Simulation summary

ordered Ge$_{0.5}$Si$_{0.5}$O$_2$ in Cmmm, nitrogen substitutional on oxygen (next to 1 Ge and 2 Si), under +2% of biaxial strain in the (001) plane ({001} on the underlying tetragonal axes), 12.5% N by GGA-PBEsol → a-axis lattice constant 6.183 Å, b lattice parameter 6.252 Å, lattice constant c 2.798 Å, ⟨d$_{NN}$⟩ (dopant site, 3-fold coordination) 1.883 Å, volumetric strain based on volume per atom 1.037 %
Mo1 Nb1 Se8 W2 in P$\bar{6}$m2, phosphorus substitutional on selenium (site 3 of 4), 1 in 24 by PBE+D3(BJ) → a-axis lattice constant 3.314 Å, lattice constant c 25.20 Å, ⟨d$_{NN}$⟩ (dopant site, 3-fold coordination) 2.421 Å, volumetric strain based on volume per atom -0.706 %
Ta1 W1 in Cmmm by GGA-PBE → a-axis lattice constant 3.240 Å, b lattice parameter 4.625 Å, lattice constant c 4.544 Å, theoretical density 17.79 g/cm3, mean distance to the closest neighbouring atom 2.790 Å, minimum distance between any two atoms 2.790 Å
Cl1 Cu3 S3 Te1 in Cm, under -1.6% of biaxial strain in the (10-10) plane by GGA-PBE → a-axis lattice constant 7.988 Å, b lattice parameter 7.319 Å, lattice constant c 5.569 Å
Ag11 Cu1 Sn4 in Fmm2 by r²SCAN → a-axis lattice constant 9.550 Å, b lattice parameter 11.89 Å, lattice constant c 10.40 Å
Al1 Ga1 In2 O4 in P$\bar{3}$m1, silicon substitutional on gallium, 1 in 4 by GGA-PBEsol → a-axis lattice constant 2.928 Å, lattice constant c 13.15 Å, ⟨d$_{NN}$⟩ (dopant site, 6-fold coordination) 1.833 Å, volumetric strain based on volume per atom 0.064 %
Al1 Cu1 Sc2 in Fm$\bar{3}$m by LDA → a-axis lattice constant 6.536 Å, theoretical density 4.292 g/cm3, mean distance to the closest neighbouring atom 2.830 Å, average nearest-neighbor distance around Cu (CN = 8) 2.830 Å
AlB2-type molybdenum diboride, carbon substitutional on boron, 1 in 16 by r²SCAN → a-axis lattice constant 3.014 Å, lattice constant c 3.353 Å, ⟨d$_{NN}$⟩ (dopant site, 3-fold coordination) 1.634 Å, volumetric strain based on volume per atom 0.402 %
ordered Hf$_{0.25}$Zr$_{0.75}$O$_2$ in I$\bar{4}$2m, yttrium substitutional on zirconium (site 1 of 2), 1 in 6 by GGA-PBE → a-axis lattice constant 5.172 Å, lattice constant c 10.57 Å, ⟨d$_{NN}$⟩ (dopant site, 4-fold coordination) 2.272 Å, volumetric strain based on volume per atom 2.545 %
Au1 Cs2 Cu1 O2 in C2/m, zinc substitutional on copper, 1 in 6 by GGA-PBEsol → a-axis lattice constant 10.71 Å, b lattice parameter 5.832 Å, lattice constant c 5.327 Å, ⟨d$_{NN}$⟩ (dopant site, 2-fold coordination) 1.820 Å, volumetric strain based on volume per atom 0.847 %
C2 P1 Ta1, magnesium substitutional on phosphorus (4-fold site) in a sheet, 1 in 8 by GGA-PBE → a-axis lattice constant 3.217 Å, thickness excluding van der Waals radii 9.276 Å, ⟨d$_{NN}$⟩ (dopant site, 4-fold coordination) 2.147 Å, change in the in-plane area per atom 3.423 %
Ta2W2Se7Te in P3m1, I substituting for Se (site 5 of 7), 1 in 21 by PBE+D3(BJ) → a-axis lattice constant 3.388 Å, lattice constant c 25.54 Å, ⟨d$_{NN}$⟩ (dopant site, 3-fold coordination) 2.769 Å, volumetric strain based on volume per atom 0.286 %
SrAgSF in P4/nmm, Lu substituting for Sr, 1 in 8 by GGA-PBEsol → a-axis lattice constant 4.002 Å, lattice constant c 8.948 Å, ⟨d$_{NN}$⟩ (dopant site, 4-fold coordination) 2.234 Å, volumetric strain based on volume per atom -1.451 %
Al2 As2 In2 P1 Sb1 in Pmm2, selenium substitutional on arsenic, 12.5% Se by GGA-PBE → a-axis lattice constant 4.265 Å, b lattice parameter 8.518 Å, lattice constant c 6.042 Å, ⟨d$_{NN}$⟩ (dopant site, 4-fold coordination) 2.697 Å, volumetric strain based on volume per atom 1.228 %
ordered InAs$_{0.5}$P$_{0.5}$ in P$\bar{4}$m2, tellurium substitutional on phosphorus, 1 in 8 by GGA-PBEsol → a-axis lattice constant 4.274 Å, lattice constant c 6.041 Å, ⟨d$_{NN}$⟩ (dopant site, 4-fold coordination) 2.883 Å, volumetric strain based on volume per atom 3.201 %
C4 Pb1 Si3 in P3m1, tantalum substitutional on lead, 1 in 4 by GGA-PBE → a-axis lattice constant 3.201 Å, lattice constant c 10.93 Å, ⟨d$_{NN}$⟩ (dopant site, 4-fold coordination) 2.067 Å, volumetric strain based on volume per atom -1.620 %
Al6 As3 P2 Sb1 in Cm by GGA-PBEsol → a-axis lattice constant 6.962 Å, b lattice parameter 12.07 Å, lattice constant c 6.958 Å
ordered Ga$_{0.5}$Al$_{0.5}$N in R3m by r²SCAN → a-axis lattice constant 3.135 Å, lattice constant c 15.36 Å
Co1 Ni1 Si4 in P4/mmm, iron substitutional on nickel, 1 in 4 by GGA-PBE → a-axis lattice constant 3.801 Å, lattice constant c 5.379 Å, ⟨d$_{NN}$⟩ (dopant site, 8-fold coordination) 2.309 Å, volumetric strain based on volume per atom -0.264 %
W5Mo2 in C2/m by GGA-PBEsol → a-axis lattice constant 18.09 Å, b lattice parameter 4.446 Å, lattice constant c 2.724 Å, theoretical density 16.93 g/cm3, mean distance to the closest neighbouring atom 2.722 Å, angle between the a and c axes of the conventional cell 95.76 °
Al2 Ca1 Si2 in P$\bar{3}$m1 by GGA-PBEsol → a-axis lattice constant 4.131 Å, lattice constant c 6.983 Å, theoretical density 2.417 g/cm3, mean distance to the closest neighbouring atom 2.602 Å, minimum distance between any two atoms 2.502 Å [observed: a = 4.13, c = 7.145 Å (single crystal, single-crystal X-ray diffraction)]
NbC in I4/mmm, S substituting for C, under +1.6% of biaxial strain in the (001) plane, 6.25% S by GGA-PBEsol → a-axis lattice constant 3.196 Å, lattice constant c 4.482 Å, ⟨d$_{NN}$⟩ (dopant site, 6-fold coordination) 2.460 Å, volumetric strain based on volume per atom 1.389 %
ordered InP$_{0.6}$As$_{0.4}$ in R3m by GGA-PBE → a-axis lattice constant 4.275 Å, lattice constant c 52.38 Å, theoretical density 4.907 g/cm3, mean distance to the closest neighbouring atom 2.603 Å, minimum distance between any two atoms 2.580 Å
ordered WGe$_{0.5}$Si$_{1.5}$ in Fdd2, gallium substitutional on silicon (next to 3 Ge, 2 Si and 5 W), 1 in 12 by LDA → a-axis lattice constant 6.441 Å, b lattice parameter 6.436 Å, lattice constant c 15.84 Å, ⟨d$_{NN}$⟩ (dopant site, 10-fold coordination) 2.650 Å, volumetric strain based on volume per atom 0.593 %
ordered Ga$_{0.25}$Al$_{0.75}$N in Pm, zinc substitutional on aluminum (site 3 of 3), 1 in 12 by GGA-PBEsol → a-axis lattice constant 5.047 Å, b lattice parameter 3.137 Å, lattice constant c 5.449 Å, ⟨d$_{NN}$⟩ (dopant site, 4-fold coordination) 2.007 Å, volumetric strain based on volume per atom 0.874 %
In in Fm-3m, Cd substituting for In, 1 in 27 by LDA → a-axis lattice constant 4.608 Å, ⟨d$_{NN}$⟩ (dopant site, 12-fold coordination) 3.236 Å, volumetric strain based on volume per atom -0.496 %
Fe2TeO6 in P42/mnm by GGA-PBEsol → a-axis lattice constant 4.435 Å, lattice constant c 8.986 Å [observed: a = 4.601, c = 9.087 Å (trirutile)]
BaPbZr2O6 in Pmm2 by GGA-PBEsol → a-axis lattice constant 4.166 Å, b lattice parameter 8.325 Å, lattice constant c 4.202 Å
C1 N2 Nb3 in P$\bar{6}$m2 by GGA-PBEsol → a-axis lattice constant 2.966 Å, lattice constant c 8.545 Å
2H-tungsten diselenide, iron substitutional on tungsten, under +4.5% of biaxial strain in the (0001) plane, 25% Fe by rev-vdW-DF2 → a-axis lattice constant 3.428 Å, lattice constant c 12.58 Å, ⟨d$_{NN}$⟩ (dopant site, 6-fold coordination) 2.434 Å, volumetric strain based on volume per atom -2.287 %
Bi2InSbTe6, S substituting for Te (site 2 of 6) in a sheet, 1 in 12 by GGA-PBEsol → a-axis lattice constant 4.240 Å, b lattice parameter 7.338 Å, thickness excluding van der Waals radii 7.445 Å, ⟨d$_{NN}$⟩ (dopant site, 3-fold coordination) 2.657 Å, change in the in-plane area per atom -1.403 %
BaZrO$_3$ (BZO) in P6$_3$/mmc, chlorine substitutional on oxygen (6-fold site), 1 in 18 by GGA-PBEsol → a-axis lattice constant 6.007 Å, lattice constant c 14.96 Å, ⟨d$_{NN}$⟩ (dopant site, 2-fold coordination) 2.840 Å, volumetric strain based on volume per atom 2.859 %